formula  space group  case  method  remark  result  measured
Te2GeO6  P21/c  Cl-for-O substitution (ClO) (site 2 of 3), on 1 of 24 sublattice sites  GGA-PBEsol  -  unit-cell edge length a 5.305 Å; lattice parameter b 6.955 Å; cell parameter along the c axis 9.014 Å; average distance from the impurity site to the 2 nearest atoms 2.611 Å; volumetric strain based on volume per atom 3.885 %  -
GaAlO3 (11-20) surface  R-3  4.9 Å thick  GGA-PBE  -  specific surface energy 1.49 J/m^2  -
InGaZnO4  R3m  neutral Ga interstitial, 28-atom cell  r²SCAN  -  calculated maximum gap around the Fermi energy 0.959 eV; calculated energy gap between occupied and unoccupied states 0.000 eV  undoped InGaZnO4 (R-3m): band gap = 3.5 eV (single crystal)
Hf2TaNb2N5  Imm2  -  r²SCAN  -  heat of formation -1.49 eV per atom  -
ZrCuSiAs  P4/nmm  Ge-for-As substitution (GeAs), on 1 of 8 sublattice sites  GGA-PBE  doubtful: it includes the strain energy of another functional's geometry  substitution energy E_sub 0.46 eV  -
ordered AgBr0.75Cl0.25  P-43m  -  GFN1-xTB (tight binding)  -  hole effective mass (harmonic mean over directions) 1.270 m_e; modulus of rigidity (Hill average) 5.26 GPa; Young's modulus E in the Hill approximation 15.07 GPa; highest phonon frequency at q = 0 for the cell used in the calculation 194.9 cm⁻¹; enthalpy of mixing ΔH_mix from the F-43m end members AgBr and AgCl -7.057 meV atom⁻¹; Hill-averaged Poisson ratio 0.433  -
wolframite-type scandium orthotantalate  -  -  LDA  -  unit-cell edge length a 4.773 Å; lattice parameter b 5.624 Å; cell parameter along the c axis 5.064 Å; ρ 7.084 g cm⁻³; mean NN distance 1.945 Å; β (conventional cell) 91.34 degrees  -
diamond cubic Si  Fd-3m  (001) surface, 14.9 Å film, hydrogen-capped  GGA-PBEsol  -  electron affinity 4.02 eV  -
fluorite-type Al2Cu  -  -  MACE-MPA-0 (machine-learned potential)  -  V/N 16.2 A^3/atom  Al2Cu (I4/mcm): volume = 14.96 Å³/atom (diffraction)
In2NSb (11-20) surface  R3m  3.9 Å thick  r²SCAN  -  electron affinity 3.92 eV  -
MgAl2  I41/amd  In-for-Al substitution (InAl), (001)-oriented, in-plane biaxial strain of +1.5%, 1 of 16 sites doped  GGA-PBEsol  -  unit-cell edge length a 5.476 Å; cell parameter along the c axis 7.616 Å; average distance from the impurity site to the 6 nearest atoms 2.828 Å; volumetric strain based on volume per atom 1.489 %  -
W2MoS5Se  Cm  sheet, 1 layer  PBE+D3(BJ)  -  CBM effective mass 0.42 m_e  -
C54 titanium disilicide (1 1 0) surface  Fddd  8.2 Å thick  vdW-DF-C09  -  work function 3.90 eV  TiSi2 (Fddd): work function = 4 eV
Mo2CuAl5  P4/mmm  Hg substituting for Al (next to 6 Al, 2 Cu and 4 Mo), 20% Hg  PW91+SOC  doubtful  average DOS within approximately ±0.4 eV of the Fermi level 0.426 states/eV per atom  -
ordered In0.5Ga0.5Se  C2/m  2D sheet, 1 monolayer  PET-OMat-S+D3(BJ) (machine-learned potential)  -  energy of cleavage 0.37 J/m^2  -
Pb2HfSnO6  Amm2  N substituting for O (site 5 of 5), 16.7% N  B3LYP  -  net spin magnetisation per cell 1 Bohr magnetons; largest atomic spin magnetic moment 0.572 Bohr magnetons  -
Cu3Zn3P4  P-43m  S substituting for P, 6.25% S  GGA-PBE  -  unit-cell edge length a 5.530 Å; average distance from the impurity site to the 6 nearest atoms 2.479 Å; volumetric strain based on volume per atom 0.336 %  -
Ti2Ag  I4/mmm  (001) surface, 17.8 Å film  PBE+rVV10L  -  work function 4.16 eV  -
hafnium(IV) telluride  P-3m1  neutral interstitial F (F_i), periodic cell with 27 atoms  PBE+D3(BJ)  -  average DOS within approximately ±0.4 eV of the Fermi level 0.281 states/eV per atom  -
iridarsenite (iridium diarsenide)  P21/c  -  GGA-PBEsol  -  V/N 17.5 A^3/atom  volume = 17.34 Å³/atom (diffraction)
AuCdSn2  P-3m1  neutral Au on the Sn site (AuSn), periodic cell with 36 atoms  GGA-PBEsol  -  average DOS within approximately ±0.4 eV of the Fermi level 0.368 states/eV per atom  -
ordered Zn0.5Cd0.25Hg0.25Se  P-42m  -  HSE  doubtful: it includes the strain energy of another functional's geometry  enthalpy of mixing ΔH_mix from the P-43m end members Zn3CdSe4 and CdHg3Se4 4.929 meV atom⁻¹  -
tetragonal silver gallium disulfide (1 1 0) surface  -  6.1 Å thick  GGA-PBE  -  electron affinity 4.04 eV  -
Y2AlN3  R3  neutral missing N atom (VN) (next to 1 Al and 3 Y), periodic cell with 24 atoms  GGA-PBEsol  -  net spin magnetisation per cell 0.998 Bohr magnetons; largest atomic spin magnetic moment 0.131 Bohr magnetons  -